Calculated properties

Q: What does r²SCAN+rVV10 give for Cs2FeCrS4 [C2]?
A: The calculated least direct gap is 0.87 eV.

Task: estimate the DFT-HSE06 result for Cs2PbBr2Cl4 [I4/mmm].
Answer: calculated least direct gap 1.76 eV

Task: estimate the HSE06+D3 result for SrBrCl [P3m1].
Answer: calculated least direct gap 5.91 eV, density 3.45 g/cm³ and energy above competing phases 121 meV/atom

Q: What does DFT-HSE06 give for NaCuZnS2 [P3m1, No. 156]?
A: The calculated least direct gap is 1.43 eV.

Q: What does DFT-HSE06 give for Cu3PtTe2I3 [P-3m1, No. 164]?
A: The calculated least direct gap is 0.71 eV.

Task: estimate the DFT-HSE06 result for RbLiZnS2 [I-4m2, No. 119].
Answer: calculated least direct gap 3.79 eV

Task: estimate the r²SCANh result for LuO(OH) [P21/m, No. 11].
Answer: calculated least direct gap 5.37 eV and density 8.37 g/cm³

Task: estimate the r²SCANh result for CsMgSb [P4/nmm].
Answer: calculated least direct gap 1.65 eV and density 4.23 g/cm³

Q: What does HSE06+D3 give for PdPtBr4 [R-3]?
A: The calculated least direct gap is 2.13 eV, the calculated band gap with spin-orbit coupling is 1.80 eV, the density is 6.57 g/cm³ and the energy above competing phases is 54 meV/atom.

Task: estimate the DFT-PBE result for ZrNCl3 [Immm, No. 71].
Answer: calculated least direct gap 1.91 eV

Task: estimate the DFT-HSE06 result for CsLi2SbS4 [I-42m, No. 121].
Answer: calculated least direct gap 3.37 eV

Task: estimate the DFT-PBE result for LiBC [P63/mmc, No. 194].
Answer: calculated least direct gap 1.37 eV

Task: estimate the DFT-HSE06 result for CsAu [Pnma, No. 62].
Answer: calculated least direct gap 0.85 eV and calculated band gap with spin-orbit coupling 0.85 eV
In the lab, CsAu (Pm-3m) shows a band gap of 2.5 eV.

Task: estimate the DFT-HSE06 result for CdCl2-type MgCl2.
Answer: calculated least direct gap 6.94 eV
When it is measured, the band gap is 9.2 eV.

Q: What does DFT-PBE give for RbAuI2 [I-42d]?
A: The calculated least direct gap is 3.03 eV.

Task: estimate the r²SCAN+U+rVV10 result for MnSbF8 [Cmmm, No. 65].
Answer: calculated least direct gap 2.48 eV

Task: estimate the DFT-HSE06 result for Pb2Bi2Te4S [P-3m1].
Answer: calculated least direct gap 0.96 eV

Task: estimate the DFT-HSE06 result for ZnBe2MoN4 [Pmn21, No. 31].
Answer: calculated least direct gap 3.57 eV

Q: What does DFT-HSE06 give for Ca3SeS2 [P-3m1, No. 164]?
A: The calculated least direct gap is 3.93 eV.

Task: estimate the DFT-HSE06 result for hexagonal perovskite RbNiCl3.
Answer: calculated least direct gap 4.43 eV

Task: estimate the DFT-HSE06 result for Tl2HfO2F2 [Cmmm, No. 65].
Answer: calculated least direct gap 3.95 eV, density 8.01 g/cm³ and energy above competing phases 45 meV/atom

Q: What does DFT-PBEsol give for Ra2LaBiO6 [C2/m, No. 12]?
A: The calculated least direct gap is 2.19 eV.

Q: What does DFT-HSE06 give for LiBa2IO6 [Fm-3m, No. 225]?
A: The calculated least direct gap is 4.21 eV.

Q: What does DFT-HSE06 give for RbHgAsO4 [I-4, No. 82]?
A: The calculated least direct gap is 3.62 eV, the density is 5.31 g/cm³ and the energy above competing phases is 6 meV/atom.

Task: estimate the DFT-HSE06 result for TlCa2LuO5 [Cmc21].
Answer: calculated least direct gap 3.11 eV

Q: What does HSEsol give for Fr2TlScCl6 [Fm-3m, No. 225]?
A: The calculated least direct gap is 4.61 eV, the calculated band gap with spin-orbit coupling is 4.47 eV, the density is 4.53 g/cm³ and the energy above competing phases is 0 meV/atom.

Q: What does DFT-HSE06 give for pavonite (AgBi3S5)?
A: The calculated least direct gap is 1.17 eV.
As measured, it has a band gap of 0.6 eV (polycrystal, 295 K, diffuse reflectance absorption edge).

Q: What does DFT-HSE06 give for β-Ga2O3 [C2/m]?
A: The calculated least direct gap is 4.26 eV.
Experiment gives it a smallest direct gap of 4.76 eV (β, monoclinic).

Task: estimate the DFT-HSE06 result for KAgC2 [P4/mmm, No. 123].
Answer: calculated least direct gap 3.58 eV

Task: estimate the DFT-r2SCAN result for K2MnF6 [P63mc].
Answer: calculated least direct gap 3.73 eV

Task: estimate the DFT-HSE06 result for KSrTaO4 [Cmcm, No. 63].
Answer: calculated least direct gap 5.08 eV and density 5.86 g/cm³

Task: estimate the DFT-HSE06 result for TlTeBrCl6 [P3m1, No. 156].
Answer: calculated least direct gap 3.27 eV